In experiments on TiSi2 (Fddd), the volume is 14.14 Å³/atom (diffraction). GGA-PBEsol predicts that C49 titanium disilicide (space group Cmcm) has a volume of 14 Å³ per atom.
GGA-PBE predicts that TiBe3 (space group Immm) has a formation energy of 0.2 eV per atom.
GGA-PBEsol gives the neutral O self-interstitial (O_{i}) in monoclinic hafnia (calculated in a cell of 24 atoms) a largest shift of a host atom of 0.738 Å.
revPBE predicts that Hf2P2S(11-20) surface (space group P-3m1) (5.6 Å thick film) has a work function of 3.8 eV.
GGA-PBE predicts that V substituting for Te in Li2ZrTeO6 (space group R3) (1 in 4) has a lattice constant a of 5.208 Å, a lattice constant c of 14.01 Å, a mean distance from the doped site to its 6 nearest neighbours of 1.917 Å and a change in volume per atom of -0.701 %.
GGA-PBEsol predicts that the manganese aluminum telluride MnAl2Te4 (space group Fmm2) has a lattice constant a of 8.328 Å, a lattice constant b of 8.337 Å and a lattice constant c of 12.23 Å.
GGA-PBEsol gives Cu substituting for Co in Heusler FeCo2In (space group Fm-3m) (1 in 16) a lattice constant a of 5.894 Å, a mean distance from the doped site to its 8 nearest neighbours of 2.575 Å and a change in volume per atom of 0.540 %.
GGA-PBEsol gives the neutral O self-interstitial (O_{i}) in Ga3PO7 (space group R3m) (33-atom supercell, elemental reference states) a formation energy of 2.1 eV.
GFN1-xTB (tight binding) predicts that the indium aluminum phosphide In4AlP5 (space group R3m) has a shear modulus (Hill average) of 26.64 GPa, a Young's modulus (Hill average) of 70.64 GPa, an elastic constant C11 of 106.4 GPa, an elastic constant C12 of 50.29 GPa, an elastic constant C13 of 44.38 GPa and an elastic constant C33 of 117.2 GPa.
PBE+D3 predicts that the (11-20) surface of TlAuP2 (space group R3m) (4.0 Å film) has a work function of 5.0 eV.
PBEsol+U predicts that the (010) face of cadmium zinc selenide CdZnSe2 (space group Pmc2_1) (14.4 Å thick film) (remark: doubtful: it includes the strain energy of another functional's geometry) has a surface energy of 0.3 J/m².
GGA-PBEsol gives the Pt-Ag-Cu compound PtAgCu2 (space group Pmm2) a density of states within about 0.2 eV of the Fermi level of 0.359 states/eV per atom, a mean Fermi velocity of 6.815 10⁵ m/s, a shear modulus (Hill average) of 44.23 GPa, a Young's modulus (Hill average) of 122.4 GPa, a Poisson's ratio (Hill average) of 0.384 and a longitudinal speed of sound in a polycrystal of 4.240 km/s.
GGA-PBE gives a Se dopant on an As site (SeAs) in InGaPAs (space group I2_12_12_1) (site fraction 1/8) a substitution energy of 0.2 eV.
GGA-PBEsol gives a neutral Sr vacancy in cubic SrTiO3 (space group Pm-3m) (40-atom cell) a mean outward shift of the defect site's first shell of neighbours of 0.080 Å and a largest shift of a host atom of 0.080 Å.
GGA-PBE predicts that the strontium copper antimonide SrCu2Sb2 (space group Cmme) has a lattice constant a of 6.497 Å, a lattice constant b of 6.513 Å and a lattice constant c of 10.87 Å.
PW91 gives the (101) face of CuO (cupric oxide) (space group P4_2/mmc) (10.2 Å thick film) (remark: doubtful: it includes the strain energy of another functional's geometry) a surface energy of 0.6 J/m².
B3LYP predicts that pyrochlore yttrium zirconate has a computed widest gap near the Fermi level of 4.814 eV and a computed gap between filled and empty levels of 4.814 eV.
Experiment gives bulk SnSe (orthorhombic, Pnma) a smallest direct gap of 1.2 eV (300 K). LDA predicts that a sheet of α-SnSe (space group Pnma) (2 layers) has a computed smallest direct gap of 0.987 eV.
When bulk Nb2Se3 (P21/m) is measured, the band gap is 0 eV (a metal, no gap). GGA-PBE predicts that the (010) face of niobium selenide Nb2Se3 (space group P2_1/m) (3.4 Å thick film) has a computed band gap of 0.0 eV.
GGA-PBEsol predicts that the cobalt platinum silicide CoPtSi2 (space group Pmn2_1) has a density of states within about 0.4 eV of the Fermi level of 0.254 states/eV per atom.
In the lab, Na3Sb (P63/mmc) shows an electron affinity of 2.1 eV. r²SCAN gives Na3As-type sodium antimonide(0001) surface (4.7 Å thick film) an electron affinity of 1.8 eV.
r2SCAN+D3(BJ) predicts that VS2O8 (space group R3) has a largest spin moment on one atom of 1.073 μB.
GGA-PBE gives Fe3Ni20B6 (space group Fm-3m) a formation energy of -0.2 eV per atom.
LDA gives a two-dimensional crystal of BP (boron phosphide) (space group P6_3/mmc) (5 layers thick) a cleavage energy of 0.2 J/m².